r²SCAN gives cubic Ti3InN in Pm-3m a cell volume per atom of 14.8 A^3/atom.
r²SCAN predicts that cubic Ni2FeGa in Fm-3m has a cell volume per atom of 11.6 A^3/atom.
Experimentally, PbTiO3 (P4mm) has a volume of 12.62 Å³/atom (298 K, diffraction). r²SCAN+rVV10 predicts that tetragonal perovskite lead titanate has a cell volume per atom of 12.6 A^3/atom.
In experiments on Ni3Sn4 (C2/m), the volume is 17.86 Å³/atom (diffraction). r²SCAN gives Ni3Sn4 in C2/m a cell volume per atom of 17.7 A^3/atom.
In experiments on K2AgNbS4 (Fddd), the volume is 27.62 Å³/atom (diffraction). r²SCAN predicts that K2AgNbS4 in Fddd has a cell volume per atom of 28.0 A^3/atom.
Experiment gives MgSiP2 (I-42d) a volume of 20.65 Å³/atom (diffraction). r²SCAN+rVV10 predicts that chalcopyrite magnesium silicon phosphide has a cell volume per atom of 20.7 A^3/atom.
Experimentally, ErMnO3 (P63cm) has a volume of 12.32 Å³/atom (293 K, diffraction). r²SCAN+U gives perovskite erbium manganite a cell volume per atom of 11.1 A^3/atom.
r²SCAN predicts that Ti6C4As in Cmcm has a cell volume per atom of 11.9 A^3/atom.
r²SCAN+rVV10 predicts that monoclinic Sb2TeS2 in C2/m has a cell volume per atom of 29.0 A^3/atom.
As measured, Cu2ZnSnS4 (I-4) has a volume of 20.02 Å³/atom (293 K, diffraction). r²SCAN predicts that Cu2ZnSnS4 in Pmn21 has a cell volume per atom of 19.8 A^3/atom.
r²SCAN predicts that LaAc4Pt4 in C2/m has a cell volume per atom of 29.7 A^3/atom.
r²SCAN predicts that cubic Ag7Cd in Fm-3m has a cell volume per atom of 17.6 A^3/atom.